Task: estimate the MACE-MPA-0 (machine-learned potential) result for SiGe [Imm2].
Answer: K0 66 GPa

Experimentally, AlCu (C2/m) at ambient pressure has a volume of 14.03 Å³/atom (diffraction).
Q: What does EAM (force field) give for AlCu [Pm3̄m] (at 2 GPa)?
A: The volume per atom is 11.4 Å^3/atom.

Task: estimate the PBE result for YAlO₃ [R3̄c] (biaxially strained by -1.5% in the (0001) plane) (remark: without LO-TO splitting).
Answer: maximum zone-center phonon frequency (no LO-TO splitting) 768 cm^-1

Task: estimate the PET-OMat-S+D3(BJ) (machine-learned potential) result for Hg2SSe [Pmc21].
Answer: K0 51 GPa

Q: What does LDA give for hcp Ru [P63/mmc] (+1% biaxial strain in the (0001) plane, other dimensions held)?
A: The DOS within ~0.2 eV of EF is 0.782 states/eV per atom and the average vF is 6.874 10⁵ m/s.

Task: estimate the rev-vdW-DF2 result for LiInTe2 [R3m].
Answer: min. optical phonon freq. at Γ (imag. as negative) 27.24 cm^-1

Q: What does optB88-vdW give for SnGeSSe [Pmc21] (-2% biaxial strain in the (001) plane)?
A: The harmonic average of the effective mass of holes over crystal directions is 0.352 mₑ, the strain energy is 5.212 meV atom⁻¹ and the average in-plane stress (tensile positive) is -1.682 GPa.

Task: estimate the MACE-MPA-0 (machine-learned potential) result for HfCo₂Cu [P3m1] (remark: without LO-TO splitting).
Answer: maximum zone-center phonon frequency (no LO-TO splitting) 225 cm^-1

Task: estimate the GFN1-xTB (tight binding) result for Ge₃Si [P4̄m2] (biaxially strained by -1% in the (100) plane) (remark: without LO-TO splitting).
Answer: maximum zone-center phonon frequency (no LO-TO splitting) 332 cm^-1

Q: What does PBE give for a sheet of Bi3InSe3Te3?
A: The calculated min. direct gap is 0.996 eV.

Task: estimate the PBEsol result for Ba₂AlTaO₆ [P4/mmm] (remark: doubtful).
Answer: harmonic average of the effective mass of holes over crystal directions 1.317 mₑ

Q: What does MACE-MPA-0 (machine-learned potential) give for KAuO₂ [Cmcm] (-1% uniaxial deformation along [001])?
A: The strain energy is 0.865 meV atom⁻¹ and the tension-positive uniaxial stress is -1.310 GPa.

Q: What does r²SCAN give for Fe₄Co₅Ni [P4/mmm]?
A: The cell parameter a is 2.829 Å, the lattice constant c is 14.06 Å, the volumetric mass density is 8.512 g/cc, the mean distance to the closest neighbouring atom is 2.432 Å, the distance from cobalt to the closest atom in its first coordination shell is 2.413 Å and the distance from cobalt to the furthest atom in its first coordination sphere is 2.829 Å.

Task: estimate the r²SCAN result for CsCl-type PtAl.
Answer: volume per atom 14.4 Å^3/atom

Q: What does PBE give for Co₂PCl [P4̄m2]?
A: The cell parameter a is 2.947 Å, the lattice constant c is 6.854 Å, the volumetric mass density is 5.142 g/cc and the mean distance to the closest neighbouring atom is 2.217 Å.

Q: What does PBEsol give for TiO₂ [Pnma] (+1.5% shear deformation between [100] and [001])?
A: The min. optical phonon freq. at Γ (imag. as negative) is 25.49 cm^-1.

Q: What does MACE-MPA-0 (machine-learned potential) give for VSbO₅ [Amm2] (+4.5% shear deformation between [001] and [010])?
A: The strain energy is 0.779 meV atom⁻¹ and the tangential stress is 0.380 GPa.

Q: What does PET-OMat-S (machine-learned potential) give for TiNiAl₂ [Pmc2₁]?
A: The K0 is 121 GPa.

Q: What does LDA+U give for Mn2TiSnO6 [R3] (on the lattice of Mn2ZrSnO6)?
A: The calculated min. direct gap is 1.939 eV.

Task: estimate the MACE-MPA-0 (machine-learned potential) result for W₃SeO₁₂ [Pmmm] (remark: without LO-TO splitting).
Answer: maximum zone-center phonon frequency (no LO-TO splitting) 975 cm^-1

Task: estimate the PBEsol result for Ir₂GaSn [P6̄m2].
Answer: average vF 5.653 10⁵ m/s

Q: What does PBE give for Hf2S2SeTe [P3m1]?
A: The DOS within ~0.2 eV of EF is 0.309 states/eV per atom.

Q: What does GW (G0W0 from PBE) give for Pb₂CaMoO₆ [Fm3̄m] (remark: doubtful: the step to a band edge, which was taken from another method's bands, may not hold here)?
A: The calculated min. direct gap is 1.916 eV.

Task: estimate the PBEsol result for AgAl [R3̄m].
Answer: cell parameter a 2.915 Å, lattice constant c 13.20 Å, volumetric mass density 6.919 g/cc, mean distance to the closest neighbouring atom 2.769 Å, distance from silver to the closest atom in its first coordination shell 2.769 Å and distance from silver to the furthest atom in its first coordination sphere 2.915 Å

Q: What does PET-OMat-S (machine-learned potential) give for CsNaGeAs₂ [Ima2]?
A: The E_f is -0.33 eV/atom.

Q: What does PBE+D3(BJ) give for GeSiC₂ [P6̄m2]?
A: The static dielectric constant ε0 is 16.0.

Task: estimate the LDA result for TiZn₂ [Fd3̄m].
Answer: DOS within ~0.2 eV of EF 0.928 states/eV per atom, electron spin polarization in an energy window around EF -40.53 %, GH 93.10 GPa, E_Hill 231.4 GPa, elastic constant C11 269.2 GPa and elastic constant C12 90.53 GPa

Q: What does PW91 give for TiCoAl₂ [P4/mmm]?
A: The DOS within ~0.2 eV of EF is 0.784 states/eV per atom and the average vF is 3.113 10⁵ m/s.

When BaSi (Cmcm) is measured, the formation enthalpy is -100 kJ/mol, or -0.519 eV per atom (give or take 0.03, by Knudsen effusion).
Task: estimate the PBEsol result for BaSi [Cmcm].
Answer: E_f -0.50 eV/atom

Q: What does HSE03 give for MoSeTe [P6̄m2] (biaxially strained by -2.4% in the (0001) plane)?
A: The calculated bandgap is 0.62 eV.

Q: What does r²SCAN give for YAl3O6 [R3]?
A: The cell parameter a is 5.019 Å, the lattice constant c is 13.18 Å, the volumetric mass density is 4.606 g/cc, the mean distance to the closest neighbouring atom is 1.903 Å, the distance from aluminum to the closest atom in its first coordination shell is 1.850 Å and the distance from aluminum to the furthest atom in its first coordination sphere is 1.974 Å.

Task: estimate the MACE-MPA-0 (machine-learned potential) result for RuTiAl₂ [Fm3̄m] (keeping the RuNiAl₂ lattice).
Answer: elastic constant C11 222.7 GPa, elastic constant C12 277.9 GPa and elastic constant C44 161.9 GPa